[r2SCANh] orthorhombic diniobium carbide (Nb2C) [#62]: lattice constant a = 10.950 Å, lattice constant b = 3.083 Å, lattice constant c = 4.967 Å
[vdW-DF3-opt2] tetragonal BaMn2Sb2 [#139]: lattice constant a = 4.326 Å, lattice constant c = 13.917 Å [experiment: a = 4.418, c = 14.4 Å (powder, Guinier X-ray diffraction)]